Computed values

DFT (PBE) predicts that Ba$_{2}$GaSbO$_{6}$ (space group P4/mmm, #123) has a volume of 13.8 Å³/atom.
DFT (PBE) gives Ca$_{2}$ZrNbO$_{6}$ (space group I4/m, #87) a volume of 13.0 Å³/atom.
DFT (PBE) gives ordered Ga$_{1.5}$Al$_{1.5}$As$_{1.5}$Sb$_{0.5}$Bi (space group Cm, #8) a volume of 27.7 Å³/atom.
DFT (PBE) predicts that KPdIn (space group F$\bar{4}$3m, #216) (at a pressure of 4.5 GPa) has a volume of 25.8 Å³/atom.
DFT (PBE) gives YGaAlN$_{3}$ (space group P3m1, #156) a volume of 13.5 Å³/atom.
PBE+D3 predicts that cubic caesium germanium iodide (space group Pm$\bar{3}$m, #221) has a volume of 42.7 Å³/atom. Experimentally, CsGeI3 (R3m) has a volume of 42.79 Å³/atom (293 K, diffraction).
CHGNet 0.3.0 (machine-learned potential) predicts that ThPt$_{2}$Si$_{2}$ (space group P4/nmm, #129) (-3% isotropic strain within the (001) plane) has a volume of 17.9 Å³/atom.
DFT (PBE) predicts that PdSn$_{4}$ (space group Ccce, #68) has a volume of 24.7 Å³/atom. In experiments on it, the volume is 23.55 Å³/atom (diffraction).
DFT (PBEsol) gives Na$_{4}$RuIrO$_{6}$ (space group C2, #5) a volume of 11.2 Å³/atom.
GFN1-xTB (tight binding) gives GeSi3C6 (space group R3m) (at 1 GPa) a volume of 10.6 Å³/atom.
SevenNet-0 (machine-learned potential) gives CaCdCo$_{4}$O$_{8}$ (space group F$\bar{4}$3m, #216) (-2% isotropic strain within the (001) plane) a volume of 10.9 Å³/atom.
WC gives PtPdZn$_{2}$ (space group Pmmm, #47) (+1% isotropic strain within the (001) plane) a volume of 14.0 Å³/atom.